Calculated properties

## geikielite (magnesium titanate) [#148], ε_[0001] = -3%, uniaxial
r2SCAN meta-GGA results
remark: without LO-TO splitting
highest Γ-point phonon frequency: 721 1/cm
experiment: unstrained MgTiO3 (R-3): highest zone-centre phonon = 714 cm⁻¹ (powder, 293 K, Raman spectroscopy)

## ordered Ga₀.₈Al₀.₂As₀.₂P₀.₈ [#160]
r2SCAN meta-GGA results
remark: without LO-TO splitting
highest Γ-point phonon frequency: 454 1/cm

## Rb₂YScS₄ [#164]
PET-OMat-S (machine-learned potential) results
remark: without LO-TO splitting
highest Γ-point phonon frequency: 328 1/cm

## Cs₃Ag₃P₂ [#166]
PET-OMAD-S (machine-learned potential) results
remark: without LO-TO splitting
highest Γ-point phonon frequency: 307 1/cm

## FePt₂In [#123]
HSE06 hybrid DFT results
remark: not the ground state; without LO-TO splitting
highest Γ-point phonon frequency: 230 1/cm

## Sn₂CuIn [#123]
DFT (PBEsol) results
remark: without LO-TO splitting
highest Γ-point phonon frequency: 136 1/cm

## Zr₂Ni₂Sn [#65]
HISS results
remark: without LO-TO splitting
highest Γ-point phonon frequency: 256 1/cm

## CrB-type nickel monoboride
PET-OMat-S (machine-learned potential) results
remark: without LO-TO splitting
highest Γ-point phonon frequency: 755 1/cm

## MnCo₂Ge [#225], ε_[111] = +0.8%, uniaxial
MACE-MPA-0 (machine-learned potential) results
remark: without LO-TO splitting
highest Γ-point phonon frequency: 232 1/cm

## BaSr2MgSi2O8 [P-3m1]
MACE-MPA-0 (machine-learned potential) results
remark: without LO-TO splitting
highest Γ-point phonon frequency: 963 1/cm

## KTaF₆ (potassium hexafluorotantalate) [#225], lattice parameters set to TlTaF₆ values
r2SCAN meta-GGA results
remark: without LO-TO splitting
highest Γ-point phonon frequency: 680 1/cm

## ordered Hg₀.₇₅Zn₀.₂₅Se₀.₅Te₀.₅ [#160]
DFT (PBEsol) results
remark: without LO-TO splitting
highest Γ-point phonon frequency: 181 1/cm

## SiSSe [#46], under 8 GPa
DFT-LDA results
remark: without LO-TO splitting
highest Γ-point phonon frequency: 600 1/cm

## BaSr3Ti4O12 [P4/mmm]
DFT (PBEsol) results
remark: without LO-TO splitting
highest Γ-point phonon frequency: 768 1/cm

## MgLuZn [#189]
r2SCAN meta-GGA results
remark: without LO-TO splitting
highest Γ-point phonon frequency: 262 1/cm

## GeS₂ (germanium disulfide) [#14], lattice parameters set to SiS₂ values
r²SCAN+D3(BJ) results
remark: without LO-TO splitting
highest Γ-point phonon frequency: 441 1/cm

## V2AlC MAX phase [P63/mmc], -1.5% biaxial strain in the (11-20) plane, other dimensions held
DFT (PBEsol) results
remark: without LO-TO splitting
highest Γ-point phonon frequency: 750 1/cm

## Au₃Ag₂ [#12], +2.4% biaxial (001) strain at constant perpendicular cell length
SevenNet-l3i5 (machine-learned potential) results
remark: without LO-TO splitting
highest Γ-point phonon frequency: 116 1/cm

## TiIrPtNi [#47]
PET-OMat-S (machine-learned potential) results
remark: without LO-TO splitting
highest Γ-point phonon frequency: 223 1/cm

## Al₂BP₃ [#156]
r2SCAN meta-GGA results
remark: without LO-TO splitting
highest Γ-point phonon frequency: 712 1/cm

## NaBeP [#129]
DFT (PBEsol) results
remark: without LO-TO splitting
highest Γ-point phonon frequency: 592 1/cm

## AcInF6 [R-3m], at 8 GPa
r2SCAN meta-GGA results
remark: without LO-TO splitting
highest Γ-point phonon frequency: 607 1/cm

## LaCo₂B₂ [#139], (001)-plane biaxial strain: -3%
MACE-MPA-0 (machine-learned potential) results
remark: without LO-TO splitting
highest Γ-point phonon frequency: 566 1/cm

## SrFe₂PAs [#107]
DFT (PBEsol) results
remark: without LO-TO splitting
highest Γ-point phonon frequency: 422 1/cm

## Nb3V2Cr [Cmmm], +1.2% biaxial strain in the (001) plane
DFT (PBEsol) results
remark: without LO-TO splitting
highest Γ-point phonon frequency: 263 1/cm

## high-temperature hexagonal barium aluminate, ε_[11̄00] = +1.5%, uniaxial
PET-MAD-S 1.6+D3(BJ) (machine-learned potential) results
remark: without LO-TO splitting
highest Γ-point phonon frequency: 972 1/cm

## Mg2SiO4 [Fd-3m], +3% biaxial strain in the (110) plane, other dimensions held
r2SCAN meta-GGA results
remark: without LO-TO splitting
highest Γ-point phonon frequency: 786 1/cm
experiment: unstrained Mg2SiO4 (Fd-3m): highest zone-centre phonon = 834 cm⁻¹ (Raman)

## TiTaPtAl₅ [#25]
DFT (PBEsol) results
remark: without LO-TO splitting
highest Γ-point phonon frequency: 376 1/cm

## Ta₂GaC [#160]
DFT (PBEsol) results
remark: without LO-TO splitting
highest Γ-point phonon frequency: 678 1/cm

## Sr₂CuO₃ (distrontium cuprate) [#71], (010)-plane biaxial strain: +1%
DFT (PBEsol) results
remark: without LO-TO splitting
highest Γ-point phonon frequency: 543 1/cm

## ordered CdPbS₀.₅Te₁.₅ [#156], lattice parameters set to Cd₂Hg₂STe₃ values
r2SCAN meta-GGA results
remark: without LO-TO splitting
highest Γ-point phonon frequency: 278 1/cm

## CdCN2 [R-3m], +0.75% uniaxial strain along [11-20]
DFT (PBEsol) results
remark: without LO-TO splitting
highest Γ-point phonon frequency: 2015 1/cm